Simulation summary

YFe6Ga6 (Immm), neutral Y-on-Fe antisite (site 2 of 2), 26-atom cell by SOGGA => mean density of states in a window of roughly ±0.4 eV centred on E_F 0.649 states/eV per atom, spin polarisation of the electronic states near the Fermi level -22.89 %, net spin magnetisation per cell 18.49 μB, maximum atom-resolved spin moment 1.996 μB
Co₂Np (Fd-3m, No. 227), substitutional Au impurity at the Co site, 1 of 16 replaced by BEEF-vdW (remark: doubtful: it includes the strain energy of another functional's geometry) => ΔE_sub 0.74 eV
RuSi₂Ti₂, film, in (100) orientation,, thickness t ≈ 9 Å (ordered-cell indices) by rev-vdW-DF2 => work function Φ 4.52 eV
AlO₄W (Cmmm, No. 65), substitutional Ag impurity at the W site, 1 of 4 replaced by GGA-PBEsol (remark: doubtful: a missing or small moment may come from starting with too little spin, or none) => mean density of states in a window of roughly ±0.4 eV centred on E_F 0.073 states/eV per atom
Pd6Ge2As (P31m) by r²SCAN => mean density of states in a window of roughly ±0.4 eV centred on E_F 0.245 states/eV per atom
Al₄MoNi₂Ti (Pmm2, No. 25), neutral Mo antisite on the Ti site, supercell size: 32 atoms by BLYP => mean density of states in a window of roughly ±0.4 eV centred on E_F 0.600 states/eV per atom
Sr2ZnGe2OS6 (P-421m) by DD-r2SCANH => calculated maximum gap around the Fermi energy 4.232 eV, calculated highest occupied to lowest unoccupied eigenvalue gap 4.232 eV [expt.: band gap = 3.73 eV (optical)]
GePdS₃ (Cmc2₁, No. 36), 2D sheet, 3L by HLE16 (remark: doubtful: the cell may not be fully relaxed) => EA 6.41 eV
rock-salt CTi, substitutional Cr impurity at the Ti site, doped with 3.7% chromium by MS-B86bl => mean density of states in a window of roughly ±0.4 eV centred on E_F 0.207 states/eV per atom
ordered MoS₁.₂₅Se₀.₅Te₀.₂₅ (Pm, No. 6) by rVV10 => bulk elastic modulus 50 GPa
HfTiSSe3, sheet by HSEsol => calculated maximum gap around the Fermi energy 0.649 eV, calculated highest occupied to lowest unoccupied eigenvalue gap 0.649 eV
Cs₂F₆RuTl (110) surface (Fm-3m, No. 225), 6.5 Å thick by GGA-PBEsol (remark: doubtful: the gap is so narrow that the bands may be crossed or inverted) => calculated band gap 0.08 eV